MACE-MPA-0+D3(BJ) (machine-learned potential) predicts that Al3GaSe6 (R3) has a volume of 20.4 Å³/atom. PBE+D3(BJ) gives tetragonal GeO2 (P42/nmc) (remark: doubtful) a lattice constant c of 7.583 Å. When unstrained AlN (2H, P63mc) is measured, the band gap is 6.2 eV (300 K). PBE0 predicts that wurtzite AlN (P63mc) (on the lattice of GaN) has a calculated band gap of 5.24 eV. MACE-MPA-0 (machine-learned potential) predicts that rhombohedral ordered Sn0.5Ge0.5Te (R-3m) (biaxial ε_∥ = +3.6%, (0001) plane) has a volume of 30.6 Å³/atom. GGA-PBE gives Pb7S4Se3 (R-3m) (R-3m order with 43% unlike pairs) a volume of 28.3 Å³/atom. GLLB-SC predicts that trigonal Ga2AlN3 (P3m1) (sheared by +6.75% between the [1-100] and [0001] axes) has a hole mass (harmonic mean over directions) of 0.533 m_e. MACE-MPA-0 (machine-learned potential) gives monoclinic ordered Sn0.5Si0.5O2 (Pc) a formation energy of -2.22 eV/atom. Measurements on CaF2 (Fm-3m) find a volume of 13.50 Å³/atom (100 K, diffraction). PW91 predicts that tetragonal CaF2 (P4/mmm) has a volume of 14.0 Å³/atom. GGA-PBE gives triclinic ordered Si2.25Ge0.75N4 (P1) ((100) in-plane biaxial strain of -1.5%, no out-of-plane cell relaxation) a static dielectric constant of 8.6. PET-OMat-S+D3(BJ) (machine-learned potential) predicts that MgB2Br8 (P-3m1) has a volume of 30.1 Å³/atom. Experiment gives unstrained WSe2 (2H, P63/mmc) a band gap of 1.2 eV (bulk, indirect). GW (G₀W₀@PBE) predicts that 2H-WSe2 (sheared by +4.5% between the [1-100] and [0001] axes) has a calculated band gap of 1.27 eV. DFT-LDA gives cubic ZnCo (Pm-3m) a density of states within about 0.2 eV of the Fermi level of 1.442 states/eV per atom, a mean Fermi velocity of 2.153 10⁵ m/s, a spin polarisation near the Fermi level of -74.04 %, a largest spin moment on one atom of 0.583 μB, a shear modulus (Hill average) of 91.65 GPa and a Young's modulus (Hill average) of 241.0 GPa. GGA-PBEsol predicts that trigonal Co2PdNi3 (P3m1) (biaxial ε_∥ = -3%, (0001) plane) has a lattice constant a of 2.449 Å, a lattice constant c of 12.44 Å, a density of 10.29 g/cm³, a mean distance to the nearest neighbour of 2.433 Å, a shortest distance from Pd to its first shell of neighbours of 2.449 Å and a longest distance from Pd to its first shell of neighbours of 2.650 Å. Experiment gives unstrained ZnSe (cubic, F-43m) a band gap of 2.8 eV. GW (G₀W₀@PBE) predicts that ZnSe ((111) in-plane biaxial strain of +3%, no out-of-plane cell relaxation) has a calculated band gap of 1.70 eV. Experimentally, ZnO (P63mc) has a volume of 11.90 Å³/atom (293 K, diffraction). r²SCAN predicts that rock-salt ZnO (Fm-3m) has a volume of 9.7 Å³/atom. GFN1-xTB (tight binding) predicts that trigonal Ga6Al2SbAs7 (P3m1) (remark: without LO-TO splitting) has a highest zone-center phonon of 336 cm-1. GGA-PBEsol predicts that orthorhombic TiVSi4 (Amm2) (biaxial ε_∥ = +1.2%, (010) plane) (remark: doubtful: the k-mesh, or the interpolation on it, may be too coarse) has a density of states within about 0.2 eV of the Fermi level of 0.506 states/eV per atom. GGA-PBEsol predicts that orthorhombic GaAlPSb (Pmm2) has a transverse speed of sound in a polycrystal of 2.955 km/s and an elastic Debye temperature of 337.8 K. rev-vdW-DF2 gives rhombohedral Ti2Si4C5 (R-3m) a density of states within about 0.4 eV of the Fermi level of 0.240 states/eV per atom. MACE-MPA-0 (machine-learned potential) predicts that monoclinic Co3Ni2Si10 (C2/m) (remark: without LO-TO splitting) has a highest zone-center phonon of 360 cm-1. Measurements on La3InC (Pm-3m) find a = 5.197 Å. GGA-PBEsol gives La3InC (Pm-3m) a density of 6.547 g/cm³, a mean distance to the nearest neighbour of 2.797 Å, a lattice constant a of 5.166 Å and a mean distance from the In site to its 12 nearest neighbours of 3.653 Å. GGA-PBE predicts that trigonal Ga2AlP2Sb (P3m1) has a volume of 23.7 Å³/atom. GGA-PBEsol predicts that rhombohedral CdZn6Se3Te4 (R3m) (biaxial ε_∥ = +3%, (0001) plane) has a volume of 27.4 Å³/atom. GGA-PBEsol predicts that orthorhombic AgMg2GaS4 (Pmn21) has a formation energy of -0.97 eV/atom.